First-principles data

LiTiPtTl in F-43m; HSE06 (remark: doubtful: it includes the strain energy of another functional's geometry); formation enthalpy: -0.55 eV atom⁻¹
Cd2OS in P3m1, at 1 GPa; r²SCANh; computed lowest direct bandgap: 0.492 eV
NiAs-type SnIr in P6_3/mmc, (11-20)-plane biaxial strain: +0.5%; MACE-MPA-0 (machine-learned potential); average volume per atom: 20.0 Å^3/atom; vs experiment: unstrained SnIr (P63/mmc): volume 19.05 Å³/atom (diffraction)
Ba2TaVN6 in Amm2; r2SCAN; ρ: 5.873 g/cc; nearest-neighbor distance averaged over all atoms: 1.844 Å; lattice constant a: 5.895 Å; lattice parameter b: 4.308 Å; cell length c: 13.15 Å; average distance between V and its 4 nearest neighbours: 1.820 Å